First-principles data

Formula, Symmetry, System, Theory, Remark, Result, measured
KV2S2O, P4/mmm, +1.6% biaxial strain in the (001) plane, DFT (PBEsol), -, DOS near E_F (about ±0.4 eV) 0.372 states/eV per atom; maximum site-projected spin moment 1.383 μ_B; strain energy E_s 7.367 meV per atom; mean in-plane stress (negative in compression) 4.171 GPa, -
SnGe12Pb3, Pm, -, DFT (LDA), -, DOS near E_F (about ±0.4 eV) 0.080 states/eV per atom, -
Pd4Zr3Sb2As2, I-42m, cell parameters taken from Zr3Ni4Sb2As2, DFT (PBEsol), -, DOS near E_F (about ±0.4 eV) 0.385 states/eV per atom, -
MoIrSi, Pnma, on the lattice of MoCoSi, mBEEF, -, DOS near E_F (about ±0.4 eV) 0.579 states/eV per atom, -
Nb3VAu2 intermetallic, P-1, -, DFT (LDA), -, DOS near E_F (about ±0.4 eV) 0.744 states/eV per atom, -
rhenium phosphide Re3P, I-4, -, DFT (r2SCAN), -, DOS near E_F (about ±0.4 eV) 0.600 states/eV per atom; single-crystal elastic constant C11 193.6 GPa; single-crystal elastic constant C12 520.1 GPa; single-crystal elastic constant C13 240.2 GPa; single-crystal elastic constant C33 132.7 GPa; single-crystal elastic constant C44 76.49 GPa, -
SnHfS2Te2, Imma, (001) in-plane biaxial strain of +2.4%, rev-vdW-DF2, -, DOS near E_F (about ±0.4 eV) 0.373 states/eV per atom; strain energy E_s 4.707 meV per atom; mean in-plane stress (negative in compression) 1.047 GPa, -
Mo3SnS2Se6, P-6m2, -, r²SCAN+rVV10, -, DOS near E_F (about ±0.4 eV) 0.189 states/eV per atom, -
LaMn2Si2C, P4/mmm, spins ferromagnetic, DFT (r2SCAN), -, DOS near E_F (about ±0.4 eV) 0.463 states/eV per atom; spin polarization near the Fermi level -20.66 %; maximum site-projected spin moment 2.394 μ_B, -
RhCo2Ni8 intermetallic, C2/m, -, DFT (r2SCAN), -, DOS near E_F (about ±0.4 eV) 1.016 states/eV per atom; spin polarization near the Fermi level -70.65 %; maximum site-projected spin moment 1.953 μ_B, -
Cu2AuGeTe4, Ama2, -, DFT (LDA), -, DOS near E_F (about ±0.4 eV) 0.427 states/eV per atom, -
Ni2Cu7Sn3 intermetallic, Imm2, -, DFT (PBEsol), -, DOS near E_F (about ±0.4 eV) 0.361 states/eV per atom, -
In3AlRh2Cu2Fe4Hf4, Fmm2, -, hybrid DFT (HSE06), not the ground state, DOS near E_F (about ±0.4 eV) 0.268 states/eV per atom; spin polarization near the Fermi level 18.89 %; maximum site-projected spin moment 2.850 μ_B, -
Sn3Si3C4Ge2, Cm, +0.8% biaxial strain in the (001) plane, LAK, -, DOS near E_F (about ±0.4 eV) 0.090 states/eV per atom, -
InSb (indium(III) antimonide), Cmcm, -, DFT (r2SCAN), -, DOS near E_F (about ±0.4 eV) 0.377 states/eV per atom, -
NiPdZn10 intermetallic, Imm2, -, hybrid DFT (HSE06), -, DOS near E_F (about ±0.4 eV) 0.240 states/eV per atom, -
Ti5Al4 intermetallic, P6_3/mcm, cell parameters taken from Zr5Al4, HSEsol, -, DOS near E_F (about ±0.4 eV) 0.657 states/eV per atom; spin polarization near the Fermi level -8.40 %; maximum site-projected spin moment 1.024 μ_B, -
Au6In5Bi intermetallic, R32, under uniaxial strain of +3% in the [1-100] direction, HSE12, -, DOS near E_F (about ±0.4 eV) 0.295 states/eV per atom; strain energy E_s 1.767 meV per atom; longitudinal stress in uniaxial tension (+) or compression (−) 1.168 GPa, -
MnFe3Ni12, P4/mmm, -, HISS, -, DOS near E_F (about ±0.4 eV) 0.134 states/eV per atom; spin polarization near the Fermi level 39.57 %; maximum site-projected spin moment 3.987 μ_B, -
Al10N8AsP, C222, -, TPSS, -, DOS near E_F (about ±0.4 eV) 0.092 states/eV per atom, -
Ti3Si5C8, P3m1, -, rev-vdW-DF2, -, DOS near E_F (about ±0.4 eV) 0.455 states/eV per atom; spin polarization near the Fermi level 4.71 %; maximum site-projected spin moment 0.219 μ_B, -
Rh5RuAl6 intermetallic, Cmmm, -, DFT (LDA), -, DOS near E_F (about ±0.4 eV) 0.174 states/eV per atom, -
Ni10Au2In3Bi intermetallic, Pmmm, -, DFT (PBEsol), -, DOS near E_F (about ±0.4 eV) 0.832 states/eV per atom, -
Ga2B4N5Sb, P3m1, -, OFR2, -, DOS near E_F (about ±0.4 eV) 0.183 states/eV per atom, -
tantalum tungsten selenide TaW3Se8, Pmm2, "+1.6% biaxial strain in (010), no Poisson relaxation", rev-vdW-DF2, -, DOS near E_F (about ±0.4 eV) 0.311 states/eV per atom; strain energy E_s 6.972 meV per atom; mean in-plane stress (negative in compression) 3.316 GPa, -
Ir2Ga5 intermetallic, C2/c, under uniaxial strain of -2% in the [010] direction, DFT (PBEsol), -, DOS near E_F (about ±0.4 eV) 0.191 states/eV per atom; strain energy E_s 3.685 meV per atom; longitudinal stress in uniaxial tension (+) or compression (−) -3.702 GPa, -
MnRu4Pb3 intermetallic, I4/mmm, (001) in-plane biaxial strain of +1.6%, DFT (r2SCAN), -, DOS near E_F (about ±0.4 eV) 0.659 states/eV per atom; maximum site-projected spin moment 4.106 μ_B; strain energy E_s 7.381 meV per atom; mean in-plane stress (negative in compression) 4.330 GPa, -
PtPd2Ni4 intermetallic, R3m, without spin polarization, DFT (r2SCAN), -, DOS near E_F (about ±0.4 eV) 1.996 states/eV per atom, -
Ti2Mo3Se7Te3, P3m1, -, r²SCAN+rVV10, -, DOS near E_F (about ±0.4 eV) 0.496 states/eV per atom, -
uranium gold silicide UAu2Si2, I4/mmm, -, DFT (PBEsol), -, DOS near E_F (about ±0.4 eV) 1.444 states/eV per atom; maximum site-projected spin moment 2.272 μ_B, "ordered moment 0.9 μB (for U, give or take 0.1, in an up-up-down pattern of equal moments, at 2 K, by neutron diffraction and magnetisation, on a single crystal)"
nickel aluminum phosphide Ni12AlP3, P4/mmm, (100) in-plane biaxial strain of -0.8%, r²SCAN+rVV10, -, DOS near E_F (about ±0.4 eV) 0.725 states/eV per atom, -
Ti2W3Si2C7, R3m, at 1.5 GPa, DFT (r2SCAN), "doubtful: the average over energy may be far from the value at the Fermi level itself, and can even change the other way", DOS near E_F (about ±0.4 eV) 0.374 states/eV per atom, -